formula & space group & case & functional & remark & result & expt. \\
\hline
NaCl-type indium arsenide & - & uniaxial strain ∥ [110]: -4.5%, transverse dimensions constant & PET-MAD-S 1.6 (machine-learned potential) & without LO-TO splitting & highest phonon wavenumber at q = 0 (without LO–TO splitting) 147 1/cm & unstrained InAs (F-43m): highest zone-centre phonon 215 cm⁻¹ (polycrystal, far-infrared reflectivity) \\
Ti3NbC2N2 & Cmmm & - & r²SCAN-L & - & density of states within about 0.2 eV of the Fermi energy 0.380 states/eV per atom & - \\
B19 WIr & - & (010) in-plane biaxial strain of -0.75% & DFT (r2SCAN) & - & maximum first-shell bond length around iridium 2.790 Å; ε$_⊥$ (normal to the (010) plane) 0.428 % & - \\
ditantalum silicide & I4/mcm & (110) in-plane biaxial strain of +2.4% & optB88-vdW & - & density of states within about 0.2 eV of the Fermi energy 0.599 states/eV per atom; E(ε) − E(0) 20.94 meV atom⁻¹; average in-plane stress (tensile positive) 8.310 GPa & - \\
SrAg$_2$Se$_2$ & I4/mmm & - & hybrid DFT (HSE06) & - & calculated minimum direct band gap 1.335 eV & - \\
antiperovskite Sc3InN & Pm-3m & - & optB88-vdW & - & atomic volume 17.6 Å^3/atom & volume 17.60 Å³/atom (diffraction) \\
PrSF & P4/nmm & - & mBEEF & - & net spin moment 0.67 μB per atom & - \\
CsKCa$_2$As$_2$ & P4mm & - & DFT (PBEsol) & - & min. optical phonon freq. at Γ (imag. as negative) 44.93 1/cm; one-third of the trace of the high-frequency dielectric tensor 6.152; isotropically averaged refractive index n(λ → ∞) 2.480 & - \\
LiSnF$_3$ & R3m & - & PET-MAD-S 1.6 (machine-learned potential) & - & atomic volume 13.3 Å^3/atom & - \\
ScZr$_2$ & I4/mmm & - & optB86b-vdW & - & formation enthalpy 0.03 eV per atom & - \\
CsLiI$_2$ & P4/nmm & - & evGW0@r²SCAN & - & calculated minimum direct band gap 6.369 eV & - \\
O1-NiO2 & P-3m1 & -1.6% uniaxial strain along [1-100] & rVV10 & doubtful: it relaxed to a cell whose proportions differ from the given one's by over 8% & atomic volume 9.9 Å^3/atom & - \\
TiCo$_2$Al$_3$ & P4/mmm & - & PET-OMat-S (machine-learned potential) & - & formation enthalpy -0.53 eV per atom & - \\
YZr$_3$ & Pmm2 & - & DFT (PBEsol) & - & electrical resistivity at 300 K 55.2 μΩ·cm & - \\
InSb$_2$O$_4$Br & P4/mmm & - & DFT-LDA & - & conduction-band effective mass 0.24 m_e & - \\
SrAgCuZn & R3m & - & hybrid DFT (HSE06) & - & formation enthalpy -0.16 eV per atom & - \\